SrPtTeO6 (P312), (0001)-plane biaxial strain: -3% by r²SCAN (remark: without LO-TO splitting) → highest zone-center phonon 691 cm-1
GaAl2B2As5 (R3m) by r²SCAN (remark: without LO-TO splitting) → highest zone-center phonon 639 cm-1
Hf2SnS4TeSe (Cm), +3.38% [100]/[010] shear strain by r²SCAN+D3(BJ) (remark: without LO-TO splitting) → highest zone-center phonon 319 cm-1
MgPd5 (Cmmm) by GGA-PBEsol (remark: without LO-TO splitting) → highest zone-center phonon 272 cm-1
C15 LaRh2 (Fd-3m) by vdW-DF3-opt1 (remark: without LO-TO splitting) → highest zone-center phonon 244 cm-1
Sr4PbTe5 (I4/m) by r²SCAN (remark: without LO-TO splitting) → highest zone-center phonon 127 cm-1
TiMnRhPb (F-43m) by LDA (remark: without LO-TO splitting) → highest zone-center phonon 223 cm-1
FeGeN2 (P63/mmc) by PET-OMat-S (machine-learned potential) (remark: without LO-TO splitting) → highest zone-center phonon 691 cm-1
Pd2B (C2/m) by r²SCAN (remark: without LO-TO splitting) → highest zone-center phonon 556 cm-1
Hf3S4Se2 (P3m1) by rVV10 (remark: without LO-TO splitting) → highest zone-center phonon 312 cm-1
LiPd2Au9 (P-3m1) by r²SCAN (remark: without LO-TO splitting) → highest zone-center phonon 275 cm-1
Mg2GeO4 (magnesium orthogermanate) (I-42m) by AM05 (remark: without LO-TO splitting) → highest zone-center phonon 702 cm-1 [observed: Mg2GeO4 (Fd-3m): highest zone-centre phonon = 777 cm⁻¹ (powder, Raman)]
CoNiW2As4 (P-3m1), with the lattice vectors of CoNiW2P4 by r²SCAN (remark: without LO-TO splitting) → highest zone-center phonon 345 cm-1
WSn3S5Se3 (Pm) by r²SCAN+rVV10 (remark: without LO-TO splitting) → highest zone-center phonon 377 cm-1
RbSrBiBr6 (P312) by HSE (remark: without LO-TO splitting) → highest zone-center phonon 155 cm-1
ordered GeSe0.5S0.25Te0.25 (Cmmm) by LDA (remark: without LO-TO splitting) → highest zone-center phonon 188 cm-1
Pb2SnSSe2 (P-3m1), (10-10)-plane biaxial strain: +2% by GGA-PBEsol (remark: without LO-TO splitting) → highest zone-center phonon 198 cm-1
chalcopyrite-type BeSiP2 by PET-OMAD-S (machine-learned potential) (remark: without LO-TO splitting) → highest zone-center phonon 601 cm-1
Mg2Ga3 (R-3m) by PET-OMat-S (machine-learned potential) (remark: without LO-TO splitting) → highest zone-center phonon 252 cm-1
RbBiSeTe (R3m), with the lattice vectors of RbBiSTe by r²SCAN (remark: without LO-TO splitting) → highest zone-center phonon 153 cm-1
LaNbAl4 (F-43m), on the lattice of ScNbAl4 by MACE-MPA-0 (machine-learned potential) (remark: without LO-TO splitting) → highest zone-center phonon 531 cm-1
ScAl5N6 (P31m) by PET-OMAD-S+D3(BJ) (machine-learned potential) (remark: without LO-TO splitting) → highest zone-center phonon 762 cm-1
ordered HgBeS0.5Se1.5 (P3m1), with the lattice vectors of Cd2Be2SSe3 by r²SCAN (remark: without LO-TO splitting) → highest zone-center phonon 615 cm-1
CuInSn (P4/nmm) by GGA-PBEsol (remark: without LO-TO splitting) → highest zone-center phonon 169 cm-1